First-principles data

Q: What does HSE06 hybrid DFT give for Sn substituting for Al in GaAlB4N6 (Cm) (1 in 6)?
A: The theoretical maximum gap around the Fermi energy is 3.204 eV, the theoretical HOMO-LUMO gap is 1.147 eV, the net magnetic moment of the simulation cell (spin only) is 1 μB and the highest spin magnetic moment among all atomic sites is 0.187 μB.

In the lab, TiO2 (P42/mnm) shows an ionisation energy of 7.36 eV (single crystal, (001) face, photoelectron spectroscopy).
Q: What does TPSS give for titanium dioxide (0 0 1) (Pnma, orthorhombic) (film thickness 9.0 Å)?
A: The ionisation energy is 6.6 eV.

Q: What does DFT (PBE) give for SnCdCu$_{2}$ (11$\bar{2}$0) (P$\bar{6}$m2, hexagonal) (film thickness 8.4 Å)?
A: The E$_{surf}$ is 0.7 J/m2.

Q: What does DFT (PBE) give for hcp zinc (0001) (P6$_{3}$/mmc, hexagonal) (film thickness 7.0 Å) (remark: doubtful: the k-mesh, or the interpolation on it, may be too coarse)?
A: The electronic density of states near the Fermi level (within about 0.2 eV) is 0.256 states/eV per atom.

Q: What does DFT-LDA give for SnCdMgSiO$_{6}$ (R3, rhombohedral)?
A: The theoretical maximum gap around the Fermi energy is 2.373 eV and the theoretical HOMO-LUMO gap is 2.373 eV.

Task: estimate the r2SCAN+rVV10 result for the neutral Pt self-interstitial in 1T-platinum diselenide ((0001) biaxial strain ε = -1.5%, 27-atom cell, Pt-rich limit) (remark: doubtful: it includes the strain energy of another functional's geometry).
Answer: E$_{form}$ 2.7 eV

Task: estimate the DFT (PBE) result for SnSi$_{7}$ (Fmm2, orthorhombic).
Answer: unit cell dimension a 7.942 Å, unit-cell edge length b 7.949 Å, c-axis lattice parameter 11.19 Å, calculated density 2.964 g/cm^3, ⟨d$_{NN}$⟩ 2.398 Å and mean Sn–neighbor distance (4 nearest neighbors) 2.579 Å

Q: What does r2SCAN meta-GGA give for PtSTe (11$\bar{2}$0) (P3m1, trigonal) (film thickness 7.7 Å)?
A: The E$_{vac}$ − E$_{F}$ is 5.2 eV.

Q: What does PET-OMat-S (machine-learned potential) give for Ca$_{8}$P$_{2}$SbAsI$_{4}$ (P$\bar{1}$, triclinic)?
A: The volume per atom is 32 Å³ per atom.

Task: estimate the AM05 result for substitutional Ba on the La site (site 2 of 2) in cubic lanthanum oxide (Ia$\bar{3}$, cubic) (sublattice concentration 1/16) (remark: doubtful: the moment doesn't fit the electron count, so bands are partly filled on this k-mesh).
Answer: net magnetic moment of the simulation cell (spin only) 0.538 μB and highest spin magnetic moment among all atomic sites 0.041 μB

Q: What does DFT (PBE) give for WTa$_{7}$ (Im$\bar{3}$m, cubic)?
A: The electronic density of states near the Fermi level (within about 0.4 eV) is 1.197 states/eV per atom.

Q: What does Stillinger-Weber (force field) give for Cd$_{3}$S$_{2}$Se (Imm2, orthorhombic)?
A: The volume per atom is 26 Å³ per atom.

Experimentally, SnS (Pnma) has an electron affinity of 3.65 eV (single crystal, 300 K, XPS and IPES).
Task: estimate the DFT-LDA result for tin monosulfide (0 1 0) (Pnma, orthorhombic) (film thickness 6.0 Å).
Answer: electron affinity χ 4.5 eV

Task: estimate the r2SCAN meta-GGA result for indium(I) chloride (0 0 1) (Cmcm, orthorhombic) (film thickness 11.2 Å).
Answer: theoretical minimum direct energy gap 2.129 eV

Task: estimate the PET-OMat-S (machine-learned potential) result for Pt$_{5}$La (P6/mmm, hexagonal).
Answer: E$_{form}$ -0.8 eV per atom

Q: What does r2SCAN meta-GGA give for GaHf (11$\bar{2}$0) (P$\bar{6}$m2, hexagonal) (film thickness 10.9 Å) (remark: doubtful: it includes the strain energy of another functional's geometry)?
A: The E$_{surf}$ is 1.4 J/m2.

Task: estimate the HSE06 hybrid DFT result for c-boron phosphide (1 1 0) (film thickness 11.2 Å).
Answer: ionisation energy 6.0 eV

Measurements on SiO2 (amorphous) find an ionisation energy of 9.4 eV.
Q: What does DFT (PBEsol) give for the (0001) surface of α-quartz SiO2 (P3121) (10.9 Å film)?
A: The ionisation energy is 8.4 eV.

In the lab, CoH (Fm-3m) shows an ordered moment of 1.3 μB (powder, for Co).
Task: estimate the AM05 result for rock-salt cobalt monohydride.
Answer: electronic density of states near the Fermi level (within about 0.4 eV) 0.665 states/eV per atom, spin polarization P close to the Fermi level -58.16 % and highest spin magnetic moment among all atomic sites 1.183 μB

Q: What does DFT (PBE) give for Nb$_{2}$TaN$_{3}$ (0 1 0) (Cm, monoclinic) (film thickness 7.3 Å)?
A: The E$_{vac}$ − E$_{F}$ is 4.2 eV.

Q: What does DFT (PBEsol) give for ZnCd$_{2}$MgS$_{4}$ (11$\bar{2}$0) (P3m1, trigonal) (film thickness 8.0 Å)?
A: The theoretical minimum direct energy gap is 2.233 eV.

Task: estimate the DFT (PBE) result for the (110) surface of ScGa (Pm-3m) (14.2 Å film).
Answer: E$_{vac}$ − E$_{F}$ 3.8 eV

Task: estimate the DFT (PBEsol) result for substitutional Si on the P site in a sheet of Ge$_{2}$PBr (in-plane ε$_{xx}$ = ε$_{yy}$ = +2%, 1/8 substitution) (remark: doubtful).
Answer: E$_{vac}$ − E$_{F}$ 5.5 eV

Q: What does MACE-MPA-0 (machine-learned potential) give for zinc silicon nitride (11$\bar{2}$0) (P3m1, trigonal) (film thickness 7.6 Å)?
A: The E$_{surf}$ is 1.0 J/m2.

Q: What does HSE06+D3(BJ) give for Al3InSb4 (P-43m)?
A: The theoretical electronic band gap is 1.5 eV.

Q: What does DFT (PBE) give for a neutral Bi-on-As antisite (next to 3 Bi) in Bi$_{3}$As$_{5}$ (R3m, rhombohedral) (bismuth-rich, 32 atoms/cell)?
A: The E$_{form}$ is 0.6 eV.

Task: estimate the rev-vdW-DF2 result for substitutional As on the Se site (next to 3 Bi and 3 Sb) in BiSnSbSe$_{4}$ (R3m, rhombohedral) (sublattice concentration 1/16).
Answer: theoretical maximum gap around the Fermi energy 0.238 eV and theoretical HOMO-LUMO gap 0.000 eV

Task: estimate the DFT-LDA result for WTi5C6 (P-1).
Answer: electronic density of states near the Fermi level (within about 0.4 eV) 0.275 states/eV per atom

Task: estimate the r2SCAN meta-GGA result for substitutional N on the C site (site 1 of 6) in SnSi$_{5}$C$_{6}$ (P3m1, trigonal) (4.17% N substitution) (remark: doubtful).
Answer: net magnetic moment of the simulation cell (spin only) 0.457 μB and highest spin magnetic moment among all atomic sites 0.019 μB

In the lab, CuI (F-43m) shows an electron affinity of 3 eV.
Task: estimate the PBE+D3(BJ)+SOC result for a 2D slab of copper(I) iodide (P3m1, trigonal) (3-layer).
Answer: electron affinity χ 2.5 eV

Task: estimate the BLYP result for the (010) surface of PtPdGe2 (Pmc21) (18.4 Å film).
Answer: electronic density of states near the Fermi level (within about 0.2 eV) 0.420 states/eV per atom

Q: What does SevenNet-l3i5 (machine-learned potential) give for substitutional Cl on the S site (next to 3 Ta) in MoTaS$_{2}$Se$_{2}$ (P3m1, trigonal) (sublattice concentration 1/8) (remark: doubtful: it includes the strain energy of another functional's geometry)?
A: The substitution energy is -0.2 eV.